hexagonal WMoSe2S2 (P-6m2) / HSE06 / computed smallest direct gap 0.88 eV; vs expt.: WMoSe2S2 (alloy, P63/mmc): optical gap = 1.74 eV (nanostructure, UV-Vis absorbance)
orthorhombic Cs2TiOF4 (Pna21) / HSE06 / computed smallest direct gap 6.50 eV
K2Ca(CO3)2 (R-3m) / HSE06 / computed smallest direct gap 6.35 eV
beta-NaFeO2-type lithium thioindate / HSE06+D3 / computed smallest direct gap 3.47 eV / crystallographic density Dx 3.57 g/cm^3; vs expt.: band gap = 3.59 eV (298 K), density = 3.52 g/cm³ (single crystal, as-grown, yellowish)
rhombohedral Y2CI2 (R-3m) / HSE06 / computed smallest direct gap 1.57 eV / computed Eg (with SOC) 0.91 eV
KGaSnO4 (Pna21) / r2SCAN / computed smallest direct gap 2.69 eV
TeSeO4 (P42/m) / HSE06 / computed smallest direct gap 4.91 eV
monoclinic KSbP2Se6 (P21) / HSE06 / computed smallest direct gap 2.58 eV
tetragonal BaMn2P2 (I4/mmm) / HSE06 / computed smallest direct gap 1.22 eV
Li2MgSnSe4 (Pmn21) / HSE06 / computed smallest direct gap 2.64 eV / computed Eg (with SOC) 2.53 eV; vs expt.: band gap = 2.62 eV (orthorhombic diamond-like, powder, 300 K, UV-vis-NIR diffuse reflectance)
orthorhombic phosphorus oxynitride (PON) (Pmmn) / HSE06 / computed smallest direct gap 4.38 eV
rhombohedral chromium hexafluoride (CrF6) (R-3) / HSE06 / computed smallest direct gap 3.46 eV
monoclinic Rb2Te5 (C2/m) / HSE06 / computed smallest direct gap 1.09 eV
tetragonal InSn2Cl5 (I4/mcm) / HSE06 / computed smallest direct gap 3.51 eV / computed Eg (with SOC) 3.43 eV
hexagonal KSbTe2 (P63/mmc) / HSE06 / computed smallest direct gap 1.49 eV
monoclinic CaRh2O4 (P2/m) / r2SCAN / computed smallest direct gap 1.62 eV